{"compound": "B2 HoCd", "method": "r²SCAN", "atomic volume [Å3/atom]": 25.4}
{"compound": "NaSrBiF6", "space_group": "P3", "method": "r²SCAN", "atomic volume [Å3/atom]": 13.7}
{"compound": "triclinic Hg2CdO2(SO4)", "space_group": "P-1, triclinic", "lab value": "volume 14.59 Å³/atom (diffraction)", "method": "r2SCAN+rVV10", "atomic volume [Å3/atom]": 14.4}
{"compound": "monoclinic NaTl3Th2Te6", "space_group": "C2/m, monoclinic", "method": "r2SCAN+rVV10", "atomic volume [Å3/atom]": 36.1}
{"compound": "tetragonal CaHI", "space_group": "P4/nmm, tetragonal", "lab value": "volume 24.70 Å³/atom (diffraction)", "method": "r2SCAN+rVV10", "atomic volume [Å3/atom]": 23.4}
{"compound": "orthorhombic ScAlSi", "space_group": "Cmcm, orthorhombic", "method": "r²SCAN", "atomic volume [Å3/atom]": 17.2}
{"compound": "orthorhombic RhO(OH)", "space_group": "Pmn21, orthorhombic", "method": "r²SCAN", "atomic volume [Å3/atom]": 8.3}
{"compound": "IrSn2", "space_group": "I4/mcm", "lab value": "IrSn2 (Fm-3m): volume 21.22 Å³/atom (diffraction)", "method": "r²SCAN", "atomic volume [Å3/atom]": 19.8}
{"compound": "monoclinic Re3BeAlSi4", "space_group": "Cm, monoclinic", "method": "r²SCAN", "atomic volume [Å3/atom]": 12.7}
{"compound": "NaLi3Pb2", "space_group": "Pnma", "method": "r²SCAN", "atomic volume [Å3/atom]": 23.1}
{"compound": "UOBr4", "space_group": "I4/m", "method": "r2SCAN+D4", "atomic volume [Å3/atom]": 31.2}
{"compound": "hexagonal AcNi2", "space_group": "P6/mmm, hexagonal", "method": "r²SCAN", "atomic volume [Å3/atom]": 20.6}
{"compound": "rhombohedral Nb2In7C", "space_group": "R-3m, rhombohedral", "method": "r²SCAN", "atomic volume [Å3/atom]": 21.9}
{"compound": "TaI2Cl2", "space_group": "Immm", "method": "r2SCAN+rVV10", "atomic volume [Å3/atom]": 30.1}
{"compound": "monoclinic SiOI2", "space_group": "C2, monoclinic", "method": "r2SCAN+rVV10", "atomic volume [Å3/atom]": 33.2}
{"compound": "orthorhombic ZrTiSe4", "space_group": "Imma, orthorhombic", "lab value": "ZrTiSe4 (P2/m): volume 23.13 Å³/atom (diffraction)", "method": "r2SCAN+rVV10", "atomic volume [Å3/atom]": 24.1}
{"compound": "cubic Na2BeVF6", "space_group": "Fm-3m, cubic", "method": "r2SCAN+U", "atomic volume [Å3/atom]": 10.8}
{"compound": "rhombohedral AlGeTe", "space_group": "R-3m, rhombohedral", "method": "r2SCAN+D4", "atomic volume [Å3/atom]": 28.3}
{"compound": "orthorhombic Hf3AlN", "space_group": "Cmcm, orthorhombic", "method": "r2SCAN+rVV10", "atomic volume [Å3/atom]": 16.5}
{"compound": "tetragonal PrAu2Si2", "space_group": "I4/mmm, tetragonal", "lab value": "volume 18.87 Å³/atom (diffraction)", "method": "r²SCAN", "atomic volume [Å3/atom]": 19.2}
{"compound": "orthorhombic ZnGa2SiN4", "space_group": "Pmn21, orthorhombic", "method": "r²SCAN", "atomic volume [Å3/atom]": 10.8}
{"compound": "Mg5CdTe2O12", "space_group": "P1", "method": "PBE0", "atomic volume [Å3/atom]": 11.4}
{"compound": "orthorhombic GeS2", "space_group": "Cmc21, orthorhombic", "lab value": "GeS2 (I-42d): volume 22.88 Å³/atom (diffraction)", "method": "r²SCAN", "atomic volume [Å3/atom]": 24.3}
{"compound": "tetragonal LiCuC4O4", "space_group": "I-4, tetragonal", "method": "r²SCAN", "atomic volume [Å3/atom]": 13.6}
{"compound": "BiOAt", "space_group": "Pnma", "method": "r2SCAN+rVV10", "atomic volume [Å3/atom]": 27.2}
{"compound": "chalcopyrite ZnSnAs2", "space_group": "I-42d", "lab value": "volume 25.04 Å³/atom (diffraction)", "method": "r²SCAN", "atomic volume [Å3/atom]": 25.3}
{"compound": "rhombohedral ScHfP2", "space_group": "R-3m, rhombohedral", "method": "r²SCAN", "atomic volume [Å3/atom]": 18.2}
{"compound": "triclinic NaNbSi2O7·3H2O", "space_group": "P1, triclinic", "method": "r²SCAN", "atomic volume [Å3/atom]": 9.7}
{"compound": "orthorhombic TlSrBiCl6", "space_group": "Imm2, orthorhombic", "method": "r2SCAN+rVV10", "atomic volume [Å3/atom]": 28.4}
{"compound": "ThCr2Si2-type LaPd2As2", "method": "r²SCAN", "atomic volume [Å3/atom]": 19.6}
{"compound": "tetragonal CuGaGe2P4", "space_group": "I-4, tetragonal", "method": "HSE06", "atomic volume [Å3/atom]": 19.5}
{"compound": "tetragonal Pt3Ga5As", "space_group": "I-4m2, tetragonal", "method": "PBEsol", "atomic volume [Å3/atom]": 17.6}